rock-salt BaO (Fm-3m), on the r2SCAN structure; PBEsol-1/2; calculated energy band gap: 4.34 eV; vs experiment: band gap 4.0 eV (rocksalt)
CsCl-type CsAu (Pm-3m); revPBE+D3; volume per atom: 39.3 Å^3/atom; vs experiment: volume 38.60 Å³/atom (293 K, diffraction)
pyrochlore LHO; rev-vdW-DF2; calculated min. direct gap: 4.29 eV
Er3Al5O12 garnet; optB86b-vdW; a: 11.981 Å; vs experiment: a = 11.98 Å (garnet)
cubic Laves phase Co2Zr; DFT (PBE); a: 6.894 Å; vs experiment: a = 6.96 Å (polycrystal, X-ray diffraction at room temperature)
wurtzite zinc(II) sulfide; r²SCAN0; calculated energy band gap: 4.45 eV; vs experiment: band gap 3.91 eV (2H, 2 K, gap at Gamma)
orthorhombic lead tetraborate (Pmn2_1, #31); DFT (PBEsol); a: 10.851 Å; unit cell dimension b: 4.455 Å; lattice constant c: 4.245 Å; vs experiment: a = 10.86, b = 4.463, c = 4.251 Å (293 K, diffraction, on the paper's own axes)
orthorhombic antimony(III,V) oxide (Pna2_1, #33), on the r2SCAN structure; diffusion Monte Carlo; atomization energy per atom: 4.33 eV/atom; vs experiment: SbO2 (phase not stated): cohesive energy 4.1853 eV per atom (0 K)
monoclinic RbInS2 (rubidium indium sulfide) (C2/c, #15); vdW-DF2; volume per atom: 32.2 Å^3/atom; vs experiment: volume 29.33 Å³/atom (diffraction)
ilmenite-type nickel titanium oxide; revPBE (remark: the highest of several in any direction); longitudinal optical phonon frequency at the Γ point: 679 cm⁻¹
CaAlSiN3 (Cc), on the r2SCAN structure; G0W0 from PBE; calculated energy band gap: 5.41 eV; vs experiment: CaAlSiN3 (orthorhombic, Cmc21): band gap 4.91 eV
orthorhombic CdEuGeS4 (Ama2, #40); PBE+D3 (remark: in its own antiferromagnetic order); magnetization M: 0.00 μ_B/atom